First-principles data

Calculations on InAlP2 (indium aluminum phosphide) in P-4m2 (+3% biaxial strain in the (001) plane, other dimensions held) with GW (G0W0 from r2SCAN) yield a calculated energy band gap of 2.32 eV. In experiments on In0.5Al0.5P (zincblende random alloy, F-43m), the smallest direct gap is 2.6 eV (film, low-temperature optical absorption).

With PET-OMat-S (machine-learned potential), we obtain for the Sr-Ca-Sn compound SrCaSn in F-43m a K0 of 27 GPa.